formula	symmetry	case	functional	remark	result	lab value
Ni2WO6	P3	-	r²SCAN+U	-	volume 13.1 Å³ per atom	-
CoMnGaCrN$_{4}$	Amm2	-	r2SCAN meta-GGA	-	formation energy -0.33 eV per atom	-
IrO$_{2}$	Pa$\bar{3}$	-	r2SCAN meta-GGA	-	formation energy -0.87 eV per atom	IrO2 (P42/mnm): formation enthalpy = -241.5 kJ/mol, or -0.8343 eV/atom (298 K)
Li$_{2}$Ba$_{2}$O$_{3}$	I4/mmm	-	a fit to the RPA's screening (on r²SCAN's bands)	-	inverse range of the screening 1.28 Å⁻¹	-
CaAg$_{2}$WS$_{4}$	Pca2$_{1}$	-	r2SCAN meta-GGA	-	computed least direct gap 1.24 eV	-
gamma-MnO(OH)	P21/c	-	r²SCAN+U	-	density 4.28 g/cm³; energy above competing phases -18 meV/atom	density = 4.31 g/cm³ (manganite)
NbMn$_{6}$Os$_{3}$	R32	-	r2SCAN meta-GGA	-	net magnetic moment 0.03 μB per atom	-
CdAlGeAs3	P-4	-	r²SCAN+rVV10	-	net magnetic moment 0.00 μB per atom	-
triclinic BiAl₃O₆	P1̄	-	r²SCAN+rVV10	-	volume 12.3 Å³ per atom	-
KSrSb	F$\bar{4}$3m	-	HSE06 hybrid DFT	-	computed band gap 1.94 eV	-
Ni$_{2}$SiO$_{4}$	Pmma	-	r²SCAN+U	-	volume 9.8 Å³ per atom	Ni2SiO4 (Pnma): volume = 10.11 Å³/atom (diffraction)
SrYMgZr$_{2}$N$_{5}$	R3m	(10$\bar{1}$7) surface	r2SCAN meta-GGA	may be polar	surface energy 1.41 J/m²	-
Ag$_{2}$CdSiS$_{4}$	I$\bar{4}$2m	-	r²SCAN+rVV10	-	formation energy -0.55 eV per atom	-
CuTiS$_{2}$	P$\bar{3}$	-	r²SCAN+rVV10	-	density 4.40 g/cm³; energy above competing phases 67 meV/atom; cohesive energy 4.94 eV/atom; states at Fermi level 0.36 per eV per atom	-
Ni2FeRuO6	R3	(10-14) surface	r²SCAN+U	may be polar	surface energy 1.30 J/m²	-
YMgCo$_{4}$	F$\bar{4}$3m	-	r2SCAN meta-GGA	-	largest atomic moment 1.72 μB; magnetisation 0.75 T; size of the spin polarisation at Fermi level 65 %; lead of parallel spins over the best other order 64 meV per magnetic atom	ordered moment = 1 μB (for Co, spontaneous magnetization per Co atom)
Ir$_{4}$Ge$_{3}$	P2$_{1}$/m	-	r2SCAN meta-GGA	-	formation energy -0.24 eV per atom	-
La2Er2In3Al	Fmm2	-	r2SCAN meta-GGA	4f moments left out	net magnetic moment 0.00 μB per atom	-
Cs$_{2}$NiFeO$_{4}$	C2	-	derived from the RPA on the spins' coupling (on r²SCAN+U's orbitals)	-	lead of the best antiparallel order over parallel spins by the RPA 353 meV per magnetic atom	-
rutile-type ZrO2	P42/mnm	-	HSE06 hybrid DFT	-	computed least direct gap 5.23 eV	ZrO2 (monoclinic, P21/c): smallest direct gap = 5.3 eV (electron energy loss spectroscopy)
Ru$_{2}$VO$_{7}$	P2/c	-	r²SCAN+rVV10	-	net magnetic moment 0.00 μB per atom	-
RhSF	P6$_{3}$mc	-	r2SCAN meta-GGA	-	formation energy -1.21 eV per atom	-
TiVN$_{2}$	P2/c	-	r2SCAN meta-GGA	-	shear modulus 189 GPa; Young's modulus 460 GPa	-
CuScTcS4	Imm2	-	r2SCAN meta-GGA	-	bulk modulus 87 GPa	-